Calculated properties

Within rev-vdW-DF2, MoO3 (Cmcm) (remark: doubtful) is found to have a lattice parameter b of 14.42 angstrom. Within PBEsol, potassium cuprate(III) (KCuO₂) (Cmcm) is found to have a lattice parameter b of 11.47 angstrom, a lattice constant c of 5.416 angstrom, a crystallographic density Dx of 3.226 g cm⁻³ and a mean nearest-neighbour distance of 2.030 angstrom. Experiment gives KCuO2 (Cmcm) a = 4.375, b = 11.699, c = 5.417 Å (diffraction, on the paper's own axes).